Compound	Symmetry	Case	measured	Functional	Remark	Result
monoclinic Pb3Te2Br2	C2/m	-	-	MACE-MPA-0 (machine-learned potential)	-	volume 39.9 Å³/atom
orthorhombic InGaN2	Pmc2_1	-	-	DFT (r2SCAN)	-	volume 13.4 Å³/atom
β-KrF2	-	at 8 GPa	-	HSE06+D3	-	calculated band gap 4.67 eV
Ba4Cu	Fdd2	-	-	MACE-MPA-0 (machine-learned potential)	-	volume 54.7 Å³/atom
PdCoO2 delafossite	-	+3.6% shear strain between [1-100] and [0001]	-	DFT (r2SCAN)	-	mean distance to the nearest neighbour 1.920 Å; shortest distance from Co to its first shell of neighbours 1.894 Å; longest distance from Co to its first shell of neighbours 1.903 Å
monoclinic Zr3Pt2Si4	C2/m	+0.75% biaxial strain in the (010) plane	-	TASK	-	reflectance at 589 nm 52.44 %; refractive index at 589 nm 3.459; extinction coefficient at 589 nm 3.035; refractive index at 193 nm 2.006; extinction coefficient at 193 nm 2.143
NaLiMgZrSe4	P2/m	-1% uniaxial strain along [100]	-	revPBE0	-	calculated smallest direct gap 2.036 eV
orthorhombic C2H6IBi	Pbca	-	-	LMBJ	-	calculated smallest direct gap 3.342 eV
NbSe2	P63mc	-	NbSe2 (P-6m2): volume 22.24 Å³/atom (diffraction)	vdW-DF2	-	volume 25.1 Å³/atom
tetragonal Cd4SSe2Te	P4/mmm	-	-	SG4	-	elastic constant C33 123.0 GPa; elastic constant C44 24.31 GPa; Poisson's ratio (Hill average) 0.309; longitudinal speed of sound in a polycrystal 3.958 km/s; transverse speed of sound in a polycrystal 2.080 km/s; elastic Debye temperature 244.0 K
monoclinic SrPb5Te6	C2/m	on the lattice of SrCa5Te6	-	hybrid DFT (HSE06)	-	calculated smallest direct gap 1.468 eV
C50H60N4S2	P-1	-	-	r2SCAN+D4	doubtful: the cell isn't fully relaxed	calculated smallest direct gap 0.654 eV
cubic LuRuZn4	F-43m	-	-	rMS-RPBEl	-	energy of formation -0.30 eV/atom
tetragonal Au2Sn3Pb	P-4m2	-	-	DFT (PBEsol)	-	energy relative to the Pn-3m order -4.886 meV/atom
triclinic Si6CSn4Ge	P1	-1.5% biaxial strain in the (010) plane	-	DFT (PBEsol)	-	density of states within about 0.4 eV of the Fermi level 0.113 states/eV per atom; energy relative to the unstrained cell 5.170 meV/atom; mean in-plane stress, positive in tension -2.478 GPa
triclinic MnFeCo3Ni2Pd	P-1	-	-	DFT (PBEsol)	-	density of states within about 0.4 eV of the Fermi level 1.160 states/eV per atom; spin polarisation near the Fermi level -20.43 %; largest spin moment on one atom 2.858 μB
monoclinic RbMoO3Cl	P2_1/m	-	-	DFT (PBEsol)	doubtful: it relaxed to a cell whose proportions differ from the given one's by over 8%	energy of formation -1.85 eV/atom
hexagonal ZrS	P6_3mc	-	-	DFT (PBEsol)	-	energy of formation -1.18 eV/atom
cubic CaMgCo4	F-43m	-	-	DFT (r2SCAN)	-	calculated band gap 0.00 eV
tetragonal Y5Cu4Ga	P4/mmm	-	-	DFT (PBEsol)	-	energy of formation -0.31 eV/atom
monoclinic NiGe2	C2/m	-	-	hybrid DFT (HSE06)	-	density of states within about 0.2 eV of the Fermi level 0.252 states/eV per atom
C40 TaSi2	P6_422	+1.5% biaxial strain in the (0001) plane, other dimensions held	-	DFT (PBEsol)	-	density of states within about 0.2 eV of the Fermi level 0.358 states/eV per atom; energy relative to the unstrained cell 8.950 meV/atom; mean in-plane stress, positive in tension 6.511 GPa
monoclinic CuF3	C2/m	-	-	HSE06+D3(BJ)	doubtful: the result may have an error that comes from the set-up or the analysis	onset of strong absorption (10 per μm) 4.035 eV; reflectance at 589 nm 8.689 %; refractive index at 589 nm 1.836; refractive index at 193 nm 0.672; extinction coefficient at 193 nm 0.945
rhombohedral Mg2Cd5Te7	R3m	+0.75% biaxial strain in the (0001) plane	-	hybrid DFT (HSE06)	-	calculated smallest direct gap 1.817 eV; energy relative to the unstrained cell 0.726 meV/atom; mean in-plane stress, positive in tension 0.531 GPa